According to DFT-PBE, Sc4AlN5 (space group C2/m) has a bulk modulus B of 203 GPa.

According to rev-vdW-DF2, Al2CTe (space group R3m, #160) has a bulk modulus B of 65 GPa.

According to PET-MAD-S 1.6 (machine-learned potential), Cs2SnBr6 (space group Fm-3m, #225) has a bulk modulus B of 11 GPa. Experiment gives Cs2SnBr6 (Fm-3m) a bulk modulus of 11 GPa (powder, synchrotron X-ray diffraction to 20 GPa).

According to DFT (r2SCAN), ordered In0.5GaAl0.5O3 (space group R3, #146) has a bulk modulus B of 214 GPa.